DFT results

formula & space group & case & method & result & experiment \\
\hline
tetragonal hafnium zirconate & #115 & Sb substituting for Hf (Sb_{Hf}) & the study of a defect (r²SCAN, against HSE06's band edges) & E_f(defect) at E_F = (E_V + E_C)/2 for the most favorable chemical potentials 0.53 eV & - \\
full-Heusler SnMnPd2 & - & - & DFT-r2SCAN & crystal density 9.81 g/cm³; energy above the lowest-energy combination of other phases -4 meV/atom; E_coh 4.19 eV/atom; N(E_F) 0.38 per eV per atom & - \\
Ta3Zn3N & Fd-3m & - & DFT-r2SCAN & rigidity modulus 120 GPa; Young's modulus (Y) 301 GPa & - \\
tetragonal Sr15Ge16IrO48 & #121 & - & DFT-r2SCAN & formation energy -2.30 eV/atom & - \\
YP5 & P21/m & - & DD-r²SCANH with spin-orbit coupling & calculated band gap 0.72 eV & - \\
rhombohedral iron cobalt germanide (Fe2Co2Ge) & #166 & - & DFT-r2SCAN & bulk modulus B 200 GPa & - \\
Heusler InZrNi2 & #225 & - & DFT-r2SCAN & cell volume per atom 15.4 Å3/atom & - \\
SrCoGe3 & I4mm & - & r²SCAN+rVV10 & bulk modulus B 91 GPa & - \\
LaSbS3 & Pnma & - & DFT-r2SCAN & crystal density 4.99 g/cm³; energy above the lowest-energy combination of other phases 41 meV/atom; E_coh 4.44 eV/atom & - \\
monoclinic barium manganese oxide (BaMn3O6) & #14 & - & DFT-r2SCAN & crystal density 5.17 g/cm³; energy above the lowest-energy combination of other phases 26 meV/atom; E_coh 5.20 eV/atom & - \\
zinc aluminate spinel(100) surface & - & - & the study of adsorption in HSE06 (starting from r²SCAN's structures) & hydrogen adsorption energy calculated with the HSE06 hybrid functional -0.41 eV & - \\
triclinic silver mercury cadmium selenide (AgHg3Cd8Se12) & #1 & - & r²SCANh & calculated band gap 0.00 eV & - \\
Gd2Si2O7 & Pnma & - & an estimate of Ce³⁺'s light (r²SCAN+U ΔSCF and a learned potential's force constants, scaled to measurement) & est. Ce(III) 5d-to-4f transition energy in emission 3.41 eV & - \\
monoclinic As2SeS2 & #14 & - & r²SCAN+rVV10 & formation energy -0.17 eV/atom & - \\
monoclinic Y-Rh-Ga compound Y3RhGa3(20-1) surface & #12 & - & DFT-r2SCAN & N adsorption energy (r2SCAN) -1.61 eV & - \\
triclinic lithium titanium vanadium oxide (Li3Ti2V3O10) & #2 & - & DFT-HSE06 & calculated band gap 2.54 eV & - \\
Cu2HgGeTeSe3 & Cm & - & r²SCAN+rVV10 & crystal density 6.57 g/cm³; energy above the lowest-energy combination of other phases 27 meV/atom; E_coh 3.18 eV/atom & - \\
Pb6GeO8 & F-43m & - & r²SCAN+rVV10 & cell volume per atom 20.5 Å3/atom & - \\
hexagonal strontium nickel germanide (SrNi3Ge2) & #194 & (10-13) surface plane, no spin & DFT-r2SCAN & surface energy per unit area 1.29 J/m² & - \\
monoclinic niobium sesquioxide & #15 & - & DFT-r2SCAN & formation energy -2.56 eV/atom & - \\
orthorhombic Ni-Ir compound NiIr2(001) surface & #71 & no spin & DFT-r2SCAN & work function φ 4.90 eV & - \\
CaGa2O4 & P21 & - & DFT-r2SCAN & crystal density 4.29 g/cm³; energy above the lowest-energy combination of other phases 14 meV/atom; E_coh 5.18 eV/atom & - \\
monoclinic bismuth indium sulfide (Bi2In4S9) & #11 & - & HSE06+D3 & calculated smallest direct gap 2.62 eV; calculated band gap with SOC 2.24 eV; crystal density 5.76 g/cm³; energy above the lowest-energy combination of other phases 0 meV/atom & - \\
orthorhombic TiAsTe & #71 & - & r²SCAN+rVV10 & cell volume per atom 20.0 Å3/atom & volume = 20.00 Å³/atom (153 K, diffraction) \\
rhombohedral lithium silicide (Li2Si) & #166 & (0001) surface plane & r²SCAN+rVV10 & work function φ 2.24 eV & - \\
orthorhombic trizirconium tetranitride & - & - & evGW0 from r²SCAN & minimum direct band gap (evGW0) 2.01 eV & Zr3N4 (cubic (c-Zr3N4), I-43d): band gap = 1.6 eV \\
triclinic Ga8Cd8AsP7S8 & #1 & - & r²SCANh & net magnetization 0.00 μB per atom & - \\
orthorhombic La2SiO4Se(011) surface & #57 & - & DFT-r2SCAN & surface energy per unit area 0.83 J/m² & - \\
orthorhombic scandium nickel boride (ScNi12B6) & #36 & - & DFT-PBEsol & rigidity modulus 90 GPa; Young's modulus (Y) 237 GPa & - \\
C6H8N4 & Pna21 & - & DFT-r2SCAN & elongation of the Wulff shape 1.837; relative area of the most exposed facet family in the Wulff construction 32 % & - \\
tetragonal Ga2SiTe & #122 & neutral Ga monovacancy (V_{Ga}), Ga-rich & r²SCAN+rVV10 & ΔE_f 2.35 eV & - \\
triclinic scandium gallium ruthenium oxide (Sc11Ga20RuO48) & #1 & - & DFT-r2SCAN & cell volume per atom 10.7 Å3/atom & - \\